{"compound": "Ca6Bi2O", "space_group": "#225", "method": "PBEsol", "energy of formation [eV/atom]": -1.1}
{"compound": "YScO3", "space_group": "Pnma", "system": "+1% uniaxial strain along [100]", "method": "HSE06", "onset of strong absorption (10 per μm) [eV]": 6.618, "reflectance at 589 nm [%]": 11.23, "refractive index at 589 nm": 2.008, "extinction coefficient at 589 nm": 0.000, "refractive index at 193 nm": 2.708, "extinction coefficient at 193 nm": 0.038}
{"compound": "ZrGeO4", "space_group": "I41/a", "system": "-1% biaxial strain in the (001) plane", "method": "r²SCAN", "mean electron mass [m_e]": 1.01}
{"compound": "MnPd4Cu", "space_group": "#2", "method": "r²SCAN", "net moment [μB/atom]": 0.0}
{"compound": "HfTaSnTe6", "space_group": "#156", "method": "r²SCAN+D3(BJ)", "volume [Å³/atom]": 30}
{"compound": "cubic niobium nitride", "method": "PBEsol", "Poisson's ratio (Hill average)": 0.321, "longitudinal speed of sound in a polycrystal [km/s]": 7.830, "transverse speed of sound in a polycrystal [km/s]": 4.022, "elastic Debye temperature [K]": 612.7, "measured": "Poisson's ratio 0.26 (sound velocity), Debye temperature 363 K (calorimetric, heat capacity); NbN (hexagonal epsilon-NbN, P63/mmc): longitudinal speed of sound 8.77 km/s (ceramic, 300 K, ultrasonic interferometry), transverse speed of sound 4.91 km/s (ceramic, 300 K, ultrasonic interferometry)"}
{"compound": "NbMo15", "space_group": "Pm-3m", "method": "MS-PBEl", "density of states within about 0.4 eV of the Fermi level [states/eV per atom]": 0.580}
{"compound": "TaPt2Ni", "space_group": "#139", "system": "ε = +3% along [001], all other strain components zero", "method": "EAM (force field)", "remark": "doubtful: it relaxed to a cell whose proportions differ from the given one's by over 8%", "energy relative to the unstrained cell [meV/atom]": 8.422, "uniaxial stress, positive in tension [GPa]": 6.001}
{"compound": "Ga4B3As7", "space_group": "#160", "system": "-1% equibiaxial strain in (0001)", "method": "PBEsol", "remark": "doubtful: the gap is so narrow that the bands may be inverted", "hole mass (harmonic mean over directions) [m_e]": 0.140}
{"compound": "MgPb4S3Se2", "space_group": "#160", "method": "LDA", "hole mass (harmonic mean over directions) [m_e]": 0.870}
{"compound": "Li2SnSTe2", "space_group": "P3m1", "method": "LDA", "volume [Å³/atom]": 22}
{"compound": "Cu2GaBSe4", "space_group": "#40", "method": "PET-OMat-S (machine-learned potential)", "lowest optical phonon at the zone centre (negative if imaginary) [cm⁻¹]": 48.06}